Calculated properties

Within PBE, Ge₃Si₃N₈ (space group Pm) (uniaxial strain ε = -1.5% along [100]) is found to have an elastic strain energy of 2.006 meV/atom and a uniaxial tensile stress (negative in compression) of -3.546 GPa.
NbSiC₂ (space group P6₃mc) was studied in r²SCAN, where its electronic DOS in a window of about ±0.4 eV centered on the Fermi energy equals 0.325 states/eV per atom.
Within PBEsol, bcc Ga (space group Im3̄m) (remark: doubtful) is found to have a mean Fermi speed of 16.50 10⁵ m/s.
Within PBE, KNaGeAs₂ (space group Ima2) (ε_biax = -1.5% in the (001) plane) is found to have an elastic strain energy of 1.998 meV/atom and an average in-plane stress (tensile positive) of -0.705 GPa.
Within WC, VSeO₅ (space group Pnma) (at the lattice parameters of SnSeO₅) (remark: doubtful) is found to have an electronic DOS in a window of about ±0.4 eV centered on the Fermi energy of 0.249 states/eV per atom and a spin polarization near the Fermi level of 93.85 %.
Within LDA, a sheet of CdBr2 (on the lattice of HgBr2) is found to have an electron affinity χ of 4.24 eV.
Within PBEsol, MgZn3O4 (space group P3m1) (-3.6% biaxial strain in the (11-20) plane) is found to have a volume of 11.5 Å³/atom.
Within PBE, PbZrTe₃ (space group P4mm) is found to have a formation energy from the elements of -0.44 eV atom⁻¹.
Within PBE, Sr2FeH6 (space group Fm-3m) is found to have a volume of 11.5 Å³/atom.
Within PBEsol, PbZnSnSe4 (space group I-4) (+2% uniaxial strain along [001]) is found to have a calculated smallest valence-to-conduction band gap at the same k-point of 1.153 eV.
Within PBEsol, ScY3O6 (space group R3) is found to have a formation energy from the elements of -3.64 eV atom⁻¹.
MgZn₂O₃ (space group Cm) (ε_biax = +2% in the (010) plane) was studied in PBE, where its calculated smallest valence-to-conduction band gap at the same k-point equals 1.276 eV. Experiment gives MgZn2O3 (alloy, P63mc) a band gap of 3.99 eV (film, optical transmission).